r²SCAN+rVV10 predicts that Ti substituting for Ga in alpha-Ga2O3 [R-3c] (1 in 16) (remark: doubtful: the run may have ended in a false, metastable or unconverged electronic or spin state) has a calculated maximum bandgap in the neighbourhood of the Fermi energy of 3.740 eV and a calculated energy of the lowest unoccupied state relative to the highest occupied state of 0.000 eV. Measurements on undoped Ga2O3 (α, corundum, R-3c) find a band gap of 5.1 eV.
DFT (r2SCAN) gives a neutral Mn-on-Na antisite (site 1 of 3) in Na2MnSiSe4 [P-4] (32-atom cell) (remark: doubtful: the moment doesn't fit the electron count, so bands are partly filled on this k-mesh) a calculated maximum bandgap in the neighbourhood of the Fermi energy of 1.643 eV and a calculated energy of the lowest unoccupied state relative to the highest occupied state of 0.000 eV.
TASK predicts that Br substituting for P in chalcopyrite ZnSnP2 [I-42d] (25% Br) has a calculated maximum bandgap in the neighbourhood of the Fermi energy of 0.477 eV and a calculated energy of the lowest unoccupied state relative to the highest occupied state of 0.477 eV. Measurements on undoped ZnSnP2 (I-42d) find a band gap of 1.45 eV (298 K).
SCAN+rVV10 gives Na5H4F [R-3m] a calculated maximum bandgap in the neighbourhood of the Fermi energy of 4.136 eV and a calculated energy of the lowest unoccupied state relative to the highest occupied state of 4.136 eV.
DD-PBE0+SOC gives S substituting for O (site 1 of 2) in ZnTa2O6 [P42/mnm] (2.08% S) a calculated maximum bandgap in the neighbourhood of the Fermi energy of 3.864 eV and a calculated energy of the lowest unoccupied state relative to the highest occupied state of 3.864 eV. In experiments on undoped ZnTa2O6 (Pbcn), the band gap is 4.36 eV.
hybrid DFT (HSE06) gives Pb substituting for Zn in ZnTe [P6422] (1 in 12) a calculated maximum bandgap in the neighbourhood of the Fermi energy of 1.083 eV and a calculated energy of the lowest unoccupied state relative to the highest occupied state of 1.083 eV. Measurements on undoped ZnTe (zincblende, F-43m) find a band gap of 2.28 eV (300 K).
hybrid DFT (HSE06) predicts that a Pd substitutional on Se (PdSe) (site 1 of 2) in γ-InSe (doped with 25% palladium) has a calculated maximum bandgap in the neighbourhood of the Fermi energy of 0.231 eV and a calculated energy of the lowest unoccupied state relative to the highest occupied state of 0.231 eV. In the lab, undoped InSe (rhombohedral, R3m) shows a band gap of 1.32 eV (indirect).
r²SCAN50 predicts that a neutral O vacancy in Mn2O3 [Ia-3] (40-atom cell) has a calculated maximum bandgap in the neighbourhood of the Fermi energy of 3.681 eV, a calculated energy of the lowest unoccupied state relative to the highest occupied state of 3.681 eV, a total magnetization of the cell of 66 μ_B and a maximum local spin moment of 4.284 μ_B. In the lab, Mn2O3 (Ia-3) shows a band gap of 1.4 eV (film, optical absorptance).
N12-SX predicts that a S substitutional on Cl (SCl) in Rb₂TiCl₄Br₂ [I4/mmm] (1/16 substitution) has a calculated maximum bandgap in the neighbourhood of the Fermi energy of 2.016 eV, a calculated energy of the lowest unoccupied state relative to the highest occupied state of 2.016 eV, a total magnetization of the cell of 1 μ_B and a maximum local spin moment of 0.498 μ_B.
hybrid DFT (HSE06) gives the neutral K self-interstitial (Kᵢ) in K₃BiAs₆Se₁₂ [P3̄] (44-atom host supercell) a calculated maximum bandgap in the neighbourhood of the Fermi energy of 1.938 eV and a calculated energy of the lowest unoccupied state relative to the highest occupied state of 0.000 eV.
MVS predicts that LiHAlPO₅ [P1̄] has a calculated maximum bandgap in the neighbourhood of the Fermi energy of 7.181 eV and a calculated energy of the lowest unoccupied state relative to the highest occupied state of 7.181 eV.
hybrid DFT (HSE06) gives Ga₂S₂Te [I4₁md] a calculated maximum bandgap in the neighbourhood of the Fermi energy of 3.065 eV and a calculated energy of the lowest unoccupied state relative to the highest occupied state of 3.065 eV.
hybrid DFT (HSE06) predicts that ordered Ge₀.₂₅Si₀.₇₅ [P3m1] has a calculated maximum bandgap in the neighbourhood of the Fermi energy of 0.957 eV and a calculated energy of the lowest unoccupied state relative to the highest occupied state of 0.957 eV.
r²SCAN-L gives a Se substitutional on S (SeS) (2-fold site) in stibnite (Sb₂S₃) (1/24 substitution) a calculated maximum bandgap in the neighbourhood of the Fermi energy of 1.410 eV and a calculated energy of the lowest unoccupied state relative to the highest occupied state of 1.410 eV. Experimentally, undoped Sb2S3 (stibnite, Pnma) has a band gap of 1.72 eV.
hybrid DFT (HSE06) predicts that a neutral missing O atom (VO) (site 2 of 2) in La₂Hf₃O₉ [I23] (28-atom host supercell) has a calculated maximum bandgap in the neighbourhood of the Fermi energy of 3.267 eV and a calculated energy of the lowest unoccupied state relative to the highest occupied state of 1.080 eV.
optB88-vdW predicts that KNaPb₂Br₆ [R3] has a calculated maximum bandgap in the neighbourhood of the Fermi energy of 2.750 eV and a calculated energy of the lowest unoccupied state relative to the highest occupied state of 2.750 eV.